How well do first-principles methods describe tetragonal YC2?

Lattice constant c: calculated: r2SCAN 6.185 Å; PBE 6.191 Å; PBEsol 6.149 Å | expt.: 6.173 Å; 6.169 Å (CaC2 type, 297 K, neutron diffraction); 6.173 Å (CaC2 type)
Lattice constant a: calculated: r2SCAN 3.676 Å; PBE 3.677 Å; PBEsol 3.624 Å | expt.: 3.664 Å (diffraction); 3.663 Å (tetragonal)
Superconducting temperature: calculated: anisotropic Eliashberg theory in PBEsol 2.7 K; r2SCAN 3.1 K; isotropic Eliashberg theory in PBEsol 2.6 K; r²SCAN, by McMillan's formula 3.7 K; anisotropic Eliashberg theory in r²SCAN 3.3 K; r²SCAN, by Allen and Dynes formula 3.8 K; isotropic Eliashberg theory in r²SCAN 3.1 K | expt.: 3.88 K (CaC2 type (C11a), body-centred tetragonal, polycrystal, arc-melted, magnetic susceptibility); 4 K; 4.02 K (at the onset of a sharp transition, on a heat-treated sample); 3.75 K (tetragonal)
Band gap: calculated: PBE 0.00 eV; LDA 0.00 eV; WC+SOC 0.00 eV; r²SCAN+SOC 0.00 eV; rSCAN 0.00 eV; HSE06 0.00 eV; optB88-vdW 0.00 eV; SOGGA 0.00 eV; MS2 0.00 eV; MS0 0.00 eV; MN15-L 0.00 eV; AM05+SOC 0.00 eV; r2SCAN 0.00 eV; vdW-DF-cx 0.00 eV | expt.: 0 eV (a metal, no gap)
Volume: calculated: r²SCAN-L 13.8 Å³/atom; PET-OMat-S (machine-learned potential) 13.96 Å³/atom; PBEsol 13.46 Å³/atom; r²SCAN+SOC 13.93 Å³/atom; OFR2 13.59 Å³/atom; SevenNet-0 (machine-learned potential) 14.07 Å³/atom; r2SCAN 13.93 Å³/atom; PBE 13.96 Å³/atom; HSE06 13.81 Å³/atom; CHGNet 0.3.0 (machine-learned potential) 14.12 Å³/atom; N12 13.39 Å³/atom; optB88-vdW 13.82 Å³/atom; HSE03 13.83 Å³/atom; LDA 13.03 Å³/atom | expt.: 13.95 Å³/atom (diffraction)
Cohesive energy: calculated: r2SCAN 6.81 eV/atom; r²SCAN+rVV10 6.97 eV/atom; PBE 6.85 eV/atom | expt.: 6.81 eV per atom (tetragonal, atomization energy from thermochemical data at 298 K)